compound  symmetry  system  theory  average volume per atom [Å^3/atom]  measured
GaInPSb  P3m1  -  PBE  28.3  -
GeBi4Te7  P-3m1  -  LDA  31.8  -
Sb2Sn2O7  Fd-3m  -  r2SCAN  13.2  -
GeSc2Se2Te2  I-4m2  -1.6% biaxial strain in the (001) plane  LDA  24.3  -
laurite (RuS2)  -  -  PET-OMAD-S (machine-learned potential)  14.5  volume 14.72 Å³/atom (diffraction)
Ag-Mg-Pb compound Ag2MgPb  P63/mmc  -  LAK  24.7  -
GeWO5  I4mm  external pressure of 4 GPa  MACE-MPA-0 (machine-learned potential)  16.2  -
Sn7ZnO8  Pmm2  -1% biaxial strain in the (001) plane  r2SCAN+D3(BJ)  16.9  -
ordered Si0.5Ge0.5  C2/c  -  Tersoff (force field)  21.3  -
magnesium cadmium zinc oxide MgCdZnO3  P3m1  +0.75% [1-100] uniaxial strain  PBE  11.1  -
Al3InAsP3  Cm  -  PBEsol  22.2  -
ordered NiGe0.25Si0.75  Pm  -  PET-OMat-S (machine-learned potential)  12.5  -
HfTi2SnO8  Imm2  -  WC  11.4  -
tungsten vanadium oxide WVO4  P21/c  ISPIN = 1  PBE  10.7  -
Fe  I4/mmm  -  WC  10.4  Fe (Im-3m): volume 11.64 Å³/atom (10 K, diffraction)
Cd3Mg2S5  R3m  -  PET-OMat-S (machine-learned potential)  24.9  -